{"compound": "Ba2Na3Si2", "space_group": "Cmmm, orthorhombic", "method": "r2SCAN", "formation enthalpy [eV/atom]": -0.3}
{"compound": "BeCu2GeTe4", "space_group": "I-42m, tetragonal", "method": "HSE06", "remark": "without spin-orbit coupling", "calculated band gap [eV]": 0.1}
{"compound": "kesterite copper zinc silicon sulfide", "space_group": "I-4, tetragonal", "method": "r2SCANh", "cell volume per atom [Å³ per atom]": 18, "experimental value": "Cu2ZnSiS4 (Pmn21): volume = 18.26 Å³/atom (296 K, diffraction)"}
{"compound": "tricalcium aluminate", "space_group": "I4/mmm, tetragonal", "method": "r2SCAN+rVV10 with independent particles and HSE06's gap, at long wavelengths", "zero-frequency birefringence at the independent-particle level": 0.033, "long-wavelength refractive index (IPA)": 1.79, "experimental value": "Ca3Al2O6 (cubic, Pa-3): refractive index = 1.71 (clinker mineral)"}